Computed values

TaNbC$_2$ (P4/mmm, #123); GGA-PBEsol; density of states within about 0.4 eV of the Fermi level: 0.334 states/eV per atom
(100) Al$_2$B$_3$N$_5$ surface (C2, #5), 12.5 Å slab; HSE06@PBE; calculated smallest direct gap: 5.032 eV
Cd3MgZn2S4Se2 (P3m1); HSE; calculated band gap: 2.3 eV
In2SeS (P63mc), sheet, 2 layers; PBE+D3(BJ); cleavage energy: 0.3 J/m2
InTe (indium(II) telluride) (I4/mcm, #140); SevenNet-l3i5 (machine-learned potential); formation energy: -0.3 eV/atom; vs measured: formation enthalpy -17.2 kcal/mol (298 K)
zirconium sulfocarbide MAX phase (P6$_3$/mmc, #194); revPBE (remark: doubtful: it includes the strain energy of another functional's geometry); formation energy: -1.4 eV/atom
GaAlPN (I2$_1$2$_1$2$_1$, #24); PET-OMat-S (machine-learned potential); bulk modulus: 115 GPa
(11$\bar{2}$0) Cd$_2$SSe surface (P3m1, #156), 8.6 Å slab; PBEsol+D3(BJ); electron affinity: 4.4 eV
β-trilithium phosphate (Pmn2$_1$, #31), substitutional sodium impurity at the lithium site ($\mathrm{Na_{Li}}$) (site 1 of 2), 1 of 12 replaced; GGA-PBE; calculated widest gap near the Fermi level: 5.734 eV; calculated gap between filled and empty levels: 5.734 eV; vs measured: undoped Li3PO4 (Pnma): optical gap 8.16 eV (single crystal, 293 K, optical absorption edge at K = 100 cm-1)
(11$\bar{2}$0) eta-Hf$_3$N$_2$ surface (R$\bar{3}$m, #166), 8.0 Å slab; GGA-PBE; mean distance to the nearest neighbour: 2.152 Å; distance between the film's outermost nuclei: 6.397 Å; shortest distance between two atoms: 2.053 Å
Ca$_4$Hf$_3$ZrS$_{12}$ (Pm, #6), neutral sulfur monovacancy ($\mathrm{V_{S}}$) (site 7 of 12), supercell size: 40 atoms, reference: pure elements; PET-OMat-S+D3(BJ) (machine-learned potential); formation energy: 3.7 eV
trigonal kalsilite (KAlSiO$_4$), substitutional gallium impurity at the silicon site ($\mathrm{Ga_{Si}}$), 1 of 6 replaced; r²SCAN; substitution energy: 6.4 eV